Simulation summary

According to r2SCAN, the (11-20) SrCuBi surface in P6_3/mmc, no. 194 (6.9 Å film) has a calculated E_g of 0.19 eV. At the rVV10 level, ordered GaSe0.5S0.5 in Cm, no. 8 shows a calculated E_g of 0.69 eV. At the r2SCAN+rVV10 level, PdCu8 in I4/mmm, no. 139 shows a calculated E_g of 0.00 eV. At the HSEsol level, the (1 0 0) LaInOSe2 surface in P4/nmm, no. 129 (8.2 Å film) shows a calculated E_g of 2.30 eV. According to SG4, the (0 0 1) Au6Ag5Ge surface in Immm, no. 71 (18.3 Å film) has a calculated E_g of 0.00 eV. At the HSE06 level, the (010) surface of BiIn2GaS6 in P21/m (3.8 Å film) shows a calculated E_g of 3.34 eV. According to HSE06, the (110) surface of Cu2HgSnS4 in Pmn21 (10.1 Å film) has a calculated E_g of 1.33 eV. Experimentally, bulk Cu2HgSnS4 (I-42m) has a band gap of 0.83 eV (powder, UV/Vis/NIR diffuse reflectance). At the r2SCAN level, the (0 0 1) Ti4C2O surface in C2/m, no. 12 (9.2 Å film) shows a calculated E_g of 0.00 eV. According to HSE06, the (110) surface of KTlCl2 in Fm-3m (8.0 Å film) has a calculated E_g of 4.35 eV. At the HISS level, a two-dimensional structure of Cu2CrS4 in P-42m, no. 111 (1 layer) shows a calculated E_g of 1.55 eV. According to HSE06, GaAl2BP4 in P3m1, no. 156 has a calculated E_g of 1.66 eV. According to r2SCAN, MgInSnBi in P4mm has a calculated E_g of 0.00 eV. At the PBEsol level, ordered Zn0.25Cd0.75Se2 in R-3, no. 148 shows a calculated E_g of 0.51 eV. According to PBEsol, ZrTaAg in P4/nmm has a calculated E_g of 0.00 eV. At the PBEsol level, the (100) surface of Sr2HfS4 in Pbam (7.3 Å film) shows a calculated E_g of 1.51 eV. At the HSEsol level, the (101) surface of W5Mo4 in I4/mmm (11.9 Å film) shows a calculated E_g of 0.00 eV.